Simulation summary

NbWS3Se (P3m1, #156) by GFN1-xTB (tight binding) (remark: without LO-TO splitting) => highest optical phonon frequency at Γ 407 cm^-1
strontium nitride fluoride (R-3m, #166) by optB88-vdW => lowest q = 0 optical phonon frequency ν_opt (minus sign if imaginary) 111.8 cm^-1
tungsten disulfide (P6_3/mmc, #194), biaxial ε∥ = +1%, (0001) plane by PBE+D3(BJ) => V/N 18 Å³ per atom; vs experimental value: unstrained WS2 (P63/mmc): volume = 17.68 Å³/atom (diffraction)
Pb2TeS (R-3m) by PET-OMat-S (machine-learned potential) => V/N 31 Å³ per atom
one-dimensional long-period superstructure PdCu3 (P4/mmm, #123) by r²SCAN (remark: doubtful: it includes the strain energy of another functional's geometry) => formation energy -0.1 eV/atom
BaSrHf2O6 (Cmmm) by GGA-PBEsol => first-shell Ba bond distance (max.) 3.122 Å
FePtPdNi (Pmmm, #47), [001] axis strained uniaxially by -2% by GGA-PBEsol => near-Fermi-level density of states (DOS, window half-width ≈ 0.2 eV) 0.833 states/eV per atom, average vF 3.014 10⁵ m/s, near-EF spin polarization -56.45 %, highest spin magnetic moment among all atomic sites 3.271 μ_B
In2PAs (R3m) by GGA-PBE => bulk modulus B0 54 GPa